First-principles data

We ran SevenNet-0 (machine-learned potential) on rhombohedral yttrium gallium oxide (YGa3O6) (R3) and found that its formation energy from the elements is -2.24 eV atom⁻¹. When Lu-site Zr in rhombohedral GeLuO6ScTi (R3) (1 out of 4) is calculated with DFT (LDA), the net magnetic moment of the simulation cell (spin only) is 0.926 μB and the largest single-site spin moment (m_max) is 0.159 μB. When the (100) R-niobium(V) oxide surface (slab thickness = 6.5 Å) is calculated with revPBE, the ionization potential (IP) is 5.52 eV. In experiments on Nb2O5 (phase not stated), the ionisation energy is 7.79 eV. When the (0001) trigonal GeSiTa surface (P3212) (slab thickness = 11.1 Å) is calculated with DFT-PBEsol, the specific surface energy is 2.29 J/m^2. When a neutral Bi-on-S antisite defect in demicheleite-(I) (bismuth sulfide iodide) (24-atom supercell) is calculated with PBE+D3(BJ), the theoretical largest energy gap near the Fermi level is 0.718 eV and the theoretical occupied-unoccupied gap is 0.023 eV. Experimentally, undoped BiSI (Pnma) has a band gap of 1.5 eV (powder, room-temperature diffuse reflectance). We ran rVV10 on Hg substituting for Sb in Bi3SbSeTe5 (P1) (1 in 4) and found that its theoretical largest energy gap near the Fermi level is 0.350 eV and its theoretical occupied-unoccupied gap is 0.000 eV. When hexagonal tantalum molybdenum sulfide (TaMoS4) (P-6m2) (-1% biaxial strain in the (0001) plane) is calculated with PBE+D3(BJ) (remark: doubtful), the density of states within about 0.4 eV of the Fermi energy is 0.324 states/eV per atom. When the (010) orthorhombic ordered Ge0.5Si0.5O2 surface (Cmmm) (slab thickness = 6.1 Å) is calculated with r²SCAN+D3(BJ), the EA is 4.96 eV.